Computed values

According to rVV10, Ba₂BiSbO₆ [C2/m, #12] (uniaxial strain ∥ [100]: +1%) has a calculated minimum direct energy gap of 2.443 eV.
According to r2SCANh, AuBiO₄ (gold bismuth oxide) [I4̄, #82] has a calculated minimum direct energy gap of 2.128 eV.
According to HISS+SOC, Ba2InPO6 [Fm-3m] (on the lattice of Ba2InSbO6) has a calculated minimum direct energy gap of 1.730 eV.
Experiment gives unstrained RbAgZnS2 (alloy, I4/mmm) a band gap of 2.05 eV (UV-vis diffuse reflectance). At the r2SCAN+D4+SOC level, RbAgZnS₂ (rubidium silver zinc sulfide) [C2/c, #15] (fixed RbNaZnS₂ cell) shows a calculated minimum direct energy gap of 1.502 eV.
At the AM05 level, scheelite-type strontium molybdate ((100)-plane biaxial strain: +4.5%) shows a calculated minimum direct energy gap of 3.717 eV.
At the GW (G₀W₀@r2SCAN) level, Ca2PN3 [Cmc21] shows a calculated minimum direct energy gap of 4.156 eV.
At the GW (G₀W₀@r2SCAN) level, PbTa₂O₆ (lead metatantalate) [C2/m, #12] shows a calculated minimum direct energy gap of 5.246 eV.
At the evGW@r2SCAN level, delafossite copper indium oxide [R3̄m, #166] (under uniaxial strain of +1% in the [0001] direction, other dimensions fixed) shows a calculated minimum direct energy gap of 2.747 eV.